crystal  space group  case  functional  remark  result  experimental value
Cd6S5Se  Cm  biaxially strained by +2% in the (001) plane  RPBE  -  calculated band gap 1.04 eV  -
CsLiZnF4 (cesium lithium zinc fluoride)  P4/mmm  -  HSEsol  -  calculated Eg^dir 7.005 eV  -
half-Heusler TaFeSb  -  uniaxial strain ε = +3% along [110]  LDA+SOC  -  average electron effective mass 0.35 m_0  -
Mg3CuO4 (magnesium copper oxide)  Cm  -  DFT-LDA  -  ΔHf -2.52 eV per atom  -
ordered Si0.5Ge0.5  P6_3/mmc  -  GFN1-xTB (tight binding)  without LO-TO splitting  top zone-centre optical mode 204 1/cm  Si0.5Ge0.5 (diamond-type random alloy, Fd-3m): highest zone-centre phonon = 490 cm⁻¹ (film, 300 K, Raman scattering)
Co3Ni2Si10 (cobalt nickel silicide)  Immm  biaxially strained by -2% in the (001) plane  MACE-MPA-0 (machine-learned potential)  -  E_strain 11.20 meV/atom; average in-plane stress (tensile positive) -7.080 GPa  -
Li-Pd compound Li2Pd  P6/mmm  -  DFT (PBE)  without LO-TO splitting  top zone-centre optical mode 475 1/cm  -
BaNd2MnS5 (barium neodymium manganese sulfide)  I4/mcm  -  DFT (PBE)  -  ΔHf -2.05 eV per atom  -
RuWO5 (ruthenium tungsten oxide)  Amm2  -  DFT (r2SCAN)  -  DOS within ~0.2 eV of EF 0.238 states/eV per atom  -
Sc4InB2N7  Cm  -  DFT (PBEsol)  doubtful: it includes the strain energy of another functional's geometry  ΔHf -1.10 eV per atom  -
ScInGaAlO6  R3  biaxially strained by +3% in the (0001) plane  DFT (PBE)  -  εzz (z normal to the (0001) plane) -2.108 %  -
SnTe  -  sheet  hybrid DFT (HSE06)  -  calculated band gap 1.00 eV  -
Ru-Cu-Al compound RuCuAl4  Cmmm  biaxially strained by -0.5% in the (100) plane  optB88-vdW  -  DOS within ~0.2 eV of EF 0.366 states/eV per atom; E_strain 0.518 meV/atom; average in-plane stress (tensile positive) -1.106 GPa  -
H2TeO4  P2_12_12_1  biaxially strained by -2.25% in the (001) plane  r2SCAN+D3(BJ)  -  E_strain 2.508 meV/atom; average in-plane stress (tensile positive) -1.342 GPa  -
CdCuSSe  R3m  -  AM05  -  DOS within ~0.4 eV of EF 0.529 states/eV per atom  -
Hf2TiC3  I4/mmm  -  DFT (r2SCAN)  -  lowest Γ-point phonon frequency excluding acoustic modes (imaginary reported as negative) 136.4 1/cm  -
Hf2TiNbN4 (hafnium titanium niobium nitride)  Pmmm  biaxially strained by -2% in the (100) plane  PET-OMat-S (machine-learned potential)  -  average volume per atom 10.8 A^3/atom  -
MgY2SnS6  P-6m2  -  DFT (PBE)  -  ΔHf -1.30 eV per atom  -
ordered Ge2.5Si0.5N4  Pm  -  DFT (PBEsol)  -  a-axis lattice constant 7.973 Å; unit-cell parameter b 3.054 Å; cell parameter along the c axis 7.988 Å; calculated density 4.955 g cm⁻³; mean nearest-neighbour (NN) spacing 1.807 Å; β (conventional cell) 119.9 degrees  -
MoB2  P63/mmc  at 8 GPa  rSCAN  -  DOS within ~0.4 eV of EF 0.260 states/eV per atom  -
Ta2NbN3  P-6m2  -  PET-OMAD-S (machine-learned potential)  -  average volume per atom 10.6 A^3/atom  -
Mg6WTeO12  R-3  -  DFT (PBEsol)  -  average electron effective mass 0.69 m_0  -
Cu3Zn2  R-3m  -  DFT (PBE)  -  average volume per atom 13.0 A^3/atom  -
La2YLuO6 (lanthanum yttrium lutetium oxide)  P2_1/c  -  DFT (PBE)  -  average volume per atom 15.1 A^3/atom  -
ordered Y5Ge1.5Si1.5  P-62m  uniaxial strain ε = -2.25% along [0001]  DFT (PBE)  -  calculated band gap 0.00 eV  -
ordered Sn0.8Ge0.2Se2  P-3m1  uniaxial strain ε = +1.2% along [1-100]  PBE+D3(BJ)  -  average volume per atom 24.9 A^3/atom  -
demicheleite-(Cl) (BiSCl)  -  -  PBE0@PBE  -  calculated band gap 3.08 eV  band gap = 1.89 eV (SbSI type)
cubic AlV2O4  -  relaxed from Imma  DFT (PBEsol)  not the ground state; doubtful  average volume per atom 9.6 A^3/atom  volume = 9.82 Å³/atom (diffraction)
Hf2ZrO6 (hafnium zirconium oxide)  I4/mmm  -  SevenNet-0 (machine-learned potential)  -  ΔHf -3.44 eV per atom  -
AlNbO4 (aluminum niobium oxide)  Imm2  (001) plane strained biaxially by +3%, remaining dimensions unchanged  DFT-LDA  doubtful  average electron effective mass 3.28 m_0  -
HfZr2TaSe8  C2/m  -  r2SCAN+D3(BJ)  -  a-axis lattice constant 25.57 Å; unit-cell parameter b 3.689 Å; cell parameter along the c axis 6.405 Å; calculated density 6.663 g cm⁻³; mean nearest-neighbour (NN) spacing 2.647 Å; β (conventional cell) 104.5 degrees  -
hexagonal La2O3  -  -  r2SCANh+D4  -  calculated Eg^dir 5.228 eV  La2O3 (C-form, Ia-3): optical gap = 5.6 eV (film, onset of strong absorption, UV absorption edge)